* Ru₃Ti₂Zr (#123): DFT (r2SCAN) resistivity times mean free path, ρλ (along c) 17.83 10⁻¹⁶ Ω m²
* CrBiO4 (C2/c): DFT (r2SCAN) mean distance from the Cr site to its 8 nearest neighbours 2.370 Å
* GaInCa₆O₂ (#225): DFT-PBEsol volume 22 Å³ per atom
* hexagonal lanthana (#164), [0001]–[112̄0] shear strain: +2.4%: GW (G0W0@r2SCAN) calculated smallest direct gap 5.832 eV [experiment: La2O3 (C-form, Ia-3): optical gap 5.6 eV (film, onset of strong absorption, UV absorption edge)]
* HgZn3SeTe3 (Pmm2), +3.38% shear strain between [100] and [010]: DFT-PBEsol energy relative to the unstrained cell 1.358 meV/atom, shear stress 0.462 GPa
* IrKSe₂ (#164): SevenNet-l3i5 (machine-learned potential) volume 24 Å³ per atom
* Zn₃MgO₄ (#215), -4.5% uniaxial strain parallel to [001]: DFT (r2SCAN) density 5.021 g/cm³, mean distance to the nearest neighbour 1.964 Å, shortest distance from O to its first shell of neighbours 1.957 Å, longest distance from O to its first shell of neighbours 1.977 Å, mean transverse strain 1.963 %
* InGa3PSb3 (P3m1): DFT (r2SCAN) lowest optical phonon at the zone centre (negative if imaginary) 32.51 cm⁻¹
* RhIr₃Fe (#8): DFT-PBEsol (remark: not the ground state) net magnetic moment 0.5 μB per atom
* dinickel boride (#140), at a pressure of 6 GPa: PET-MAD-S 1.6 (machine-learned potential) volume 8 Å³ per atom [experiment: Ni2B (I4/mcm) at ambient pressure: volume 8.82 Å³/atom (diffraction)]
* 2H-AuAlO2 (P63/mmc): hybrid DFT (HSE06) volume 11 Å³ per atom
* ZnNi2In (P63/mmc): OFR2 volume 14 Å³ per atom
* TiHf₂Mg (#123): PBEsol+DMFT largest lasting moment of a d shell in the paramagnet 0.082 μB, largest instantaneous moment of a d shell 1.619 μB, mass enhancement of the quasiparticles 1.034
* PtSbSe (#31): BEEF-vdW formation energy -0.4 eV per atom
* Pb₂SiGe₃ (#8), at a pressure of 2 GPa: PET-OMat-S (machine-learned potential) (remark: without LO-TO splitting) highest zone-center phonon frequency 362 cm⁻¹
* NaIn3P2Se2 (P-4m2): DFT-PBEsol hole mass (harmonic mean over directions) 0.298 m_e, shear modulus (Hill average) 10.63 GPa, Young's modulus (Hill average) 29.49 GPa, elastic constant C11 81.51 GPa, elastic constant C12 17.36 GPa
* Co₂MnLu₂ (#71): hybrid DFT (HSE06) (remark: doubtful: it relaxed to a cell whose proportions differ from the given one's by over 8%) net magnetic moment 1.3 μB per atom
* cadmium selenide (#225), +2% equibiaxial strain in (001), other strain components zero: WC density of states within about 0.2 eV of the Fermi level 0.339 states/eV per atom, mean Fermi velocity 3.939 10⁵ m/s
* Li2TlAsCl6 (R-3): MACE-MPA-0 (machine-learned potential) elastic constant C44 4.64 GPa, Poisson's ratio (Hill average) 0.297, longitudinal speed of sound in a polycrystal 3.023 km/s, transverse speed of sound in a polycrystal 1.624 km/s, elastic Debye temperature 177.7 K
* ScZr3 (P-6m2): DFT-PBEsol resistivity at 300 K 69 μΩ cm
* Lu₂AsBi (#166), under biaxial strain of +1.2% in the (0001) plane: hybrid DFT (HSE06) density of states within about 0.2 eV of the Fermi level 0.108 states/eV per atom, energy relative to the unstrained cell 2.913 meV/atom, mean in-plane stress, positive in tension 1.424 GPa
* In₂ZnHf (#123): DFT (r2SCAN) density 9.971 g/cm³, mean distance to the nearest neighbour 3.030 Å, lattice constant a 4.294 Å, lattice constant c 4.277 Å, mean distance from the Hf site to its 12 nearest neighbours 3.032 Å
* RuSr₂H₆ (#225), +3% equibiaxial strain in (001), other strain components zero: r2SCAN+D3(BJ)-ATM (remark: without LO-TO splitting) highest zone-center phonon frequency 1772 cm⁻¹
* Sr₄SbTe₂Cl (#139), under biaxial strain of -2.4% in the (100) plane: DFT (LDA) calculated band gap 0.9 eV
* NbHfCo₄Si₄ (#65): DFT-PBEsol (remark: doubtful: it relaxed to a cell whose proportions differ from the given one's by over 8%) density of states within about 0.4 eV of the Fermi level 0.558 states/eV per atom, shear modulus (Hill average) 117.6 GPa, Young's modulus (Hill average) 298.2 GPa, highest zone-centre vibration of the computed cell 549.9 cm⁻¹, energy of mixing from Co2HfSi2 and Co2NbSi2 in the I4/mmm structure 1.707 meV/atom, Poisson's ratio (Hill average) 0.268
* Ru₄NbWTi₂ (#123): DFT-PBEsol density of states within about 0.2 eV of the Fermi level 1.332 states/eV per atom
* TiAs₂S₆ (#146), under biaxial strain of -0.75% in the (0001) plane: rVV10 (remark: without LO-TO splitting) highest zone-center phonon frequency 376 cm⁻¹
* Ga₃Ag₄Y₂Si (#38): MACE-MPA-0 (machine-learned potential) volume 20 Å³ per atom
* In₃AsSb₂ (#44): hybrid DFT (HSE06) calculated smallest direct gap 0.182 eV
* Cd₅Se₄Te (#160): DFT (LDA) (remark: doubtful: it includes the strain energy of another functional's geometry) formation energy -0.5 eV per atom
* SnSiGe₂ (#115), under biaxial strain of -0.75% in the (001) plane: TASK calculated band gap 0.8 eV
* CuInSiSe4 (I-4): DFT (LDA) (remark: doubtful: it includes the strain energy of another functional's geometry) formation energy -0.4 eV per atom